- HfSTe (F-43m): PET-OMAD-S (machine-learned potential) longitudinal wave velocity of the polycrystalline aggregate 2.869 km/s, transverse acoustic velocity vT in polycrystalline form 1.500 km/s, θD from elastic constants 167.4 K
- TaTiAl6 (Cmmm, No. 65): DFT-PBEsol longitudinal wave velocity of the polycrystalline aggregate 7.097 km/s, transverse acoustic velocity vT in polycrystalline form 4.434 km/s, θD from elastic constants 582.1 K
- ZnTe (F-43m): PET-OMAD-S (machine-learned potential) longitudinal wave velocity of the polycrystalline aggregate 3.748 km/s, transverse acoustic velocity vT in polycrystalline form 2.025 km/s, θD from elastic constants 221.6 K; vs experiment: longitudinal speed of sound 3.8 km/s (298 K), Debye temperature 223 K (zincblende, from elastic constants, low-temperature limit)
- WRuSi (F-43m, No. 216): DFT (r2SCAN) longitudinal wave velocity of the polycrystalline aggregate 5.805 km/s, transverse acoustic velocity vT in polycrystalline form 2.895 km/s, θD from elastic constants 382.2 K
- Cu4BrCl3 (P-43m): DFT-PBEsol longitudinal wave velocity of the polycrystalline aggregate 3.986 km/s, transverse acoustic velocity vT in polycrystalline form 1.536 km/s, θD from elastic constants 193.2 K
- zincblende CdTe (F-43m, No. 216), ε_biax = +1% in the (001) plane: DFT-PBEsol longitudinal wave velocity of the polycrystalline aggregate 3.191 km/s, transverse acoustic velocity vT in polycrystalline form 1.560 km/s, θD from elastic constants 160.4 K; vs experiment: unstrained CdTe (F-43m): Debye temperature 160.8 K (from elastic constants, limit T to 0 K); unstrained CdTe (zincblende, F-43m): longitudinal speed of sound 3.4 km/s (300 K), transverse speed of sound 1.7 km/s (300 K)
- B1 InN: PET-OMAD-S (machine-learned potential) longitudinal wave velocity of the polycrystalline aggregate 5.988 km/s, transverse acoustic velocity vT in polycrystalline form 3.424 km/s, θD from elastic constants 487.1 K; vs experiment: InN (P63mc): Debye temperature 660 K (calorimetric, fit over narrow temperature range, heat capacity Debye fit)
- InGaBN3 (Imm2, No. 44): DFT-PBEsol longitudinal wave velocity of the polycrystalline aggregate 7.355 km/s, transverse acoustic velocity vT in polycrystalline form 4.005 km/s, θD from elastic constants 608.8 K
- KF (Fm-3m, No. 225): DFT-PBEsol longitudinal wave velocity of the polycrystalline aggregate 4.751 km/s, transverse acoustic velocity vT in polycrystalline form 2.659 km/s, θD from elastic constants 333.0 K; vs experiment: longitudinal speed of sound 4.641 km/s (298 K), transverse speed of sound 2.549 km/s (rock salt, 300 K, Hill average of single-crystal constants, ultrasonic pulse), Debye temperature 333 K (rocksalt, calorimetric, low-temperature limit)
- BaAlGeH (P3m1, No. 156), ε_biax = +2% in the (0001) plane: DFT-PBEsol longitudinal wave velocity of the polycrystalline aggregate 4.506 km/s, transverse acoustic velocity vT in polycrystalline form 2.852 km/s, θD from elastic constants 337.6 K
- Cu (Fm-3m, No. 225), under 1.5 GPa pressure: PET-OMAD-S (machine-learned potential) longitudinal wave velocity of the polycrystalline aggregate 4.948 km/s, transverse acoustic velocity vT in polycrystalline form 2.389 km/s, θD from elastic constants 357.3 K; vs experiment: Cu (Fm-3m) at ambient pressure: longitudinal speed of sound 4.66 km/s (sheet, grade M-1, acoustic wave velocities), Debye temperature 320 K (calorimetric); Cu (fcc, Fm-3m) at ambient pressure: transverse speed of sound 2.294 km/s (resonant ultrasound spectroscopy)
- CsCl-type CaHg (Pm-3m): PET-OMAD-S (machine-learned potential) longitudinal wave velocity of the polycrystalline aggregate 2.968 km/s, transverse acoustic velocity vT in polycrystalline form 1.687 km/s, θD from elastic constants 189.1 K
- L12 TiPd3 (Pm-3m, No. 221): PET-OMAD-S (machine-learned potential) longitudinal wave velocity of the polycrystalline aggregate 5.488 km/s, transverse acoustic velocity vT in polycrystalline form 3.028 km/s, θD from elastic constants 412.4 K
- cubic Rb2S, +2.25% [001] uniaxial strain: DFT-PBEsol longitudinal wave velocity of the polycrystalline aggregate 3.067 km/s, transverse acoustic velocity vT in polycrystalline form 1.637 km/s, θD from elastic constants 162.5 K
- zincblende AlAs, +1.5% [111] uniaxial strain: DFT-PBEsol longitudinal wave velocity of the polycrystalline aggregate 5.776 km/s, transverse acoustic velocity vT in polycrystalline form 3.283 km/s, θD from elastic constants 381.5 K; vs experiment: unstrained AlAs (F-43m): longitudinal speed of sound 5.7 km/s (approximate, derived from GaAs/AlAs superlattice line frequencies with elastic model, along growth axis, Raman folded acoustic phonons); unstrained AlAs (cubic, F-43m): Debye temperature 417 K (300 K)
- NaLi2Sb (Fm-3m): SevenNet-l3i5 (machine-learned potential) longitudinal wave velocity of the polycrystalline aggregate 3.573 km/s, transverse acoustic velocity vT in polycrystalline form 1.741 km/s, θD from elastic constants 214.4 K
- CaPd (Pm-3m), on the lattice of CaCd: PET-MAD-S 1.6 (machine-learned potential) longitudinal wave velocity of the polycrystalline aggregate 2.707 km/s, transverse acoustic velocity vT in polycrystalline form 1.635 km/s, θD from elastic constants 177.9 K
- Zn4TeSe3 (P-43m): DFT (LDA) longitudinal wave velocity of the polycrystalline aggregate 4.331 km/s, transverse acoustic velocity vT in polycrystalline form 2.270 km/s, θD from elastic constants 266.3 K
- InBPSb (R3m, No. 160), ε_biax = +3% in the (0001) plane: DFT-PBEsol longitudinal wave velocity of the polycrystalline aggregate 4.828 km/s, transverse acoustic velocity vT in polycrystalline form 2.892 km/s, θD from elastic constants 337.3 K
- TiNiSi (F-43m, No. 216): PET-OMat-S (machine-learned potential) longitudinal wave velocity of the polycrystalline aggregate 7.089 km/s, transverse acoustic velocity vT in polycrystalline form 4.181 km/s, θD from elastic constants 566.2 K
- CdPb3F8 (Pm-3m, No. 221): DFT-PBEsol longitudinal wave velocity of the polycrystalline aggregate 3.913 km/s, transverse acoustic velocity vT in polycrystalline form 1.808 km/s, θD from elastic constants 240.9 K
- HfTiSi4 (F222, No. 22): DFT-PBEsol longitudinal wave velocity of the polycrystalline aggregate 6.835 km/s, transverse acoustic velocity vT in polycrystalline form 4.181 km/s, θD from elastic constants 559.6 K
- fluorite-type LuH2 (Fm-3m): PET-OMAD-S (machine-learned potential) longitudinal wave velocity of the polycrystalline aggregate 5.010 km/s, transverse acoustic velocity vT in polycrystalline form 3.205 km/s, θD from elastic constants 482.9 K; vs experiment: Debye temperature 361 K
- rocksalt YS: MACE-MPA-0 (machine-learned potential) longitudinal wave velocity of the polycrystalline aggregate 5.702 km/s, transverse acoustic velocity vT in polycrystalline form 3.184 km/s, θD from elastic constants 381.0 K; vs experiment: longitudinal speed of sound 5794 m/s, or 5.794 km/s (NaCl type, polycrystal), transverse speed of sound 3181 m/s (NaCl type, polycrystal), Debye temperature 387 K (NaCl structure, from elastic constants, from measured elastic constants)